Simulation summary

cubic Nb3Sn was studied in DFT (r2SCAN), where its lattice constant a equals 5.304 Å. When it is measured, a = 5.295 Å (A15, single crystal, as-grown).
hcp Ho (P63/mmc) was studied in BEEF-vdW, where its volume equals 31.2 Å³ per atom. Measurements on it find a volume of 31.12 Å³/atom (diffraction).
zinc-blende BSb (geometry: r2SCAN) was studied in DD-r²SCANH with spin-orbit coupling, where its computed band gap equals 1.15 eV.
monoclinic NaO4V2 (C2/c) was studied in vdW-DF2, where its volume equals 12.4 Å³ per atom. As measured, it has a volume of 11.58 Å³/atom (293 K, diffraction).
Within r²SCAN+D3, C15 YFe2 (Fd-3m) is found to have a lattice constant a of 7.316 Å. As measured, it has a = 7.35 Å (MgCu2 type, X-ray diffraction).
O6Os2Rb beta-pyrochlore was studied in B3LYP, where its volume equals 14.7 Å³ per atom. When it is measured, the volume is 14.37 Å³/atom (300 K, diffraction).
3C-CSi (F-43m) was studied in HSEsol, where its electronic permittivity equals 6.39. In experiments on it, the electronic permittivity is 6.5 (3C).
Within rev-vdW-DF2, KB6 (Pm-3m) is found to have a lattice constant a of 4.207 Å. In experiments on KB6 (Pm-3m), a = 4.232 Å.
Within G0W0 and the Bethe-Salpeter equation, for the lowest exciton, which may be dark or indirect, Zn3P2S8 (P-4n2) (on the r2SCAN structure) is found to have a computed optical gap of 3.76 eV. In experiments on it, the band gap is 3.12 eV (optical).
ZrCl3 (P63/mcm) was studied in optB88-vdW, where its volume equals 26.4 Å³ per atom. When ZrCl3 (C2/m) is measured, the volume is 40.84 Å³/atom (diffraction).
tetragonal BaMn2P2 (I4/mmm) was studied in revTPSS, where its spin moment of Mn equals 3.03 μB. In experiments on it, the ordered moment is 4.2 μB (ThCr2Si2-type tetragonal, powder, for Mn, neutron diffraction).
Within vdW-DF-cx, wurtzite SZn (P63mc) is found to have an isotropic shear modulus of 32.3 GPa, an isotropic Young's modulus of 84.9 GPa, an isotropic Poisson's ratio of 0.314, an elastic constant C11 of 122 GPa, an elastic constant C12 of 58.7 GPa and an elastic constant C13 of 45.0 GPa. In the lab, SZn (P63mc) shows a shear modulus of 33.3 GPa (single crystal), a Young's modulus of 87.3 GPa (single crystal), a Poisson's ratio of 0.31 (single crystal), a C11 of 122 GPa (single crystal, ultrasonic), a C12 of 59 GPa (single crystal, ultrasonic) and a C13 of 50.9 GPa.
Within rev-vdW-DF2, GaBr3 (P21/c) is found to have a volume of 32.1 Å³ per atom. Measurements on it find a volume of 32.76 Å³/atom (diffraction).
orthorhombic GdS3Sc (Pnma) was studied in HSE06+D3, where its formation energy equals -2.33 eV per atom.
Within r²SCAN0, CsCl-type BrCs (geometry from r2SCAN plus rVV10 nonlocal correlation) is found to have a computed band gap of 6.93 eV. Experiment gives BrCs (Pm-3m) a band gap of 7.3 eV (CsCl type, mostly low-temperature values).
Within HSEsol, tetragonal B2CNi2Y (I4/mmm) is found to have an elastic constant C33 of 270 GPa, an elastic constant C44 of 70.2 GPa and an elastic constant C66 of 132 GPa. Measurements on it find a C33 of 261 GPa (300 K, ultrasound), a C44 of 67 GPa (300 K, time of flight) and a C66 of 142 GPa (single crystal, 300 K, resonant ultrasound spectroscopy).